DFT results

With G0W0@r2SCAN, we obtain for Zr₅Ti₇O₂₄ (space group #7) (start: r²SCAN) a lowest direct QP gap from one-shot GW starting from r2SCAN of 5.05 eV and a ΔE_g (direct minus fundamental, G0W0 from r²SCAN) of 0.01 eV.
With r²SCAN, we obtain for Sc4RhIn3 (space group P4/mmm) (remark: the magnetic order is undecided) a magnetization M of 0.00 Bohr magnetons per atom.
With r²SCAN, we obtain for ErPd₃Zn₂ (space group #164) (remark: 4f moments left out) a magnetization M of 0.00 Bohr magnetons per atom.
With BEEF-vdW, on RPBE's structures, we obtain for the (111) surface plane of iron monoboride (FeB) (space group #63) an adsorption energy ΔE_O calculated with the BEEF-vdW functional of -0.55 eV.
Calculations on beta-lutetium borate with r2SCAN+rVV10 yield a volume of 11.2 Å³/atom. In experiments on it, the volume is 11.31 Å³/atom (diffraction).
With r2SCANh, we obtain for Ba8Sr8ThTi15O48 (space group Imm2) a volume of 12.8 Å³/atom.
With r²SCAN, we obtain for Ta₃W (space group #71) a formation enthalpy of -0.06 eV per atom.
With r²SCAN, we obtain for the (001) surface of Cr3MnAl2 (space group P4mm) (remark: on the Cr side of (001), next to Cr) a r2SCAN activation energy for dissociation of adsorbed H₂ of 0.13 eV, a dissociative adsorption barrier of gas-phase H₂ (r2SCAN) of 0.035 eV and a DFT-r2SCAN transition-state energy for bond cleavage in H₂ of 0.03 eV.
Calculations on BaLu2O4 (space group Pnma) with r²SCAN yield a volume of 14.8 Å³/atom.
Calculations on Fe₅RhGa₆ (space group #65) with r²SCAN yield a volume of 13.1 Å³/atom.
Calculations on a F interstitial defect (Fᵢ) in monoclinic dysprosium(III) oxide (space group #12) with the study of a defect (r2SCAN, against HSE06's band edges) yield a defect formation energy at mid-gap under the most favorable growth conditions of 0.37 eV and a ΔE_f of the interstitial (E_F at mid-gap, μ of the pure element) of -3.24 eV.
With r²SCAN, we obtain for NaMg6GaO8 (space group P4/mmm) a volume of 9.5 Å³/atom.
Calculations on YZn₁₂ (space group #139) with r²SCAN yield a volume of 15.1 Å³/atom. Experiment gives it a volume of 15.73 Å³/atom (diffraction).
With r2SCAN (on a learned potential's structures, which DFT didn't relax again where its forces were small, with any size correction from that potential's own relaxations), we obtain for Zr₃SiO₈ (space group #121) (ion: Cu, by: interstitial, directions: 1) an E_m (Cu_i, lowest-barrier path) of 0.945 eV.
With r²SCAN, we obtain for Mg7MoO4(O2)6 (space group P1) (remark: the magnetic order is undecided) a largest site-resolved magnetic moment of 0.68 μ_B, a μ_0M_s of 0.10 T and an energy of the lowest non-ferromagnetic order relative to the ferromagnetic state of -1 meV per magnetic atom.
Calculations on Ag₂CdSnSe₃S (space group #7) with HSE yield a calculated minimum direct band gap of 1.20 eV and a bandgap calculated with spin–orbit coupling (SOC) of 1.13 eV.